r²SCAN run on Fe2RhAl2 (space group I4/mmm) finished: cell volume per atom = 13 A^3/atom
r2SCAN+rVV10 run on Ca2ZnN2 (space group I4/mmm) finished: cell volume per atom = 16 A^3/atom; vs observed: volume 16.26 Å³/atom (diffraction)
r2SCAN+rVV10 run on Na4LiF5 (space group I4/m) finished: cell volume per atom = 11 A^3/atom
r2SCAN+rVV10 run on ReWON₃H₂ (space group #6) finished: cell volume per atom = 9 A^3/atom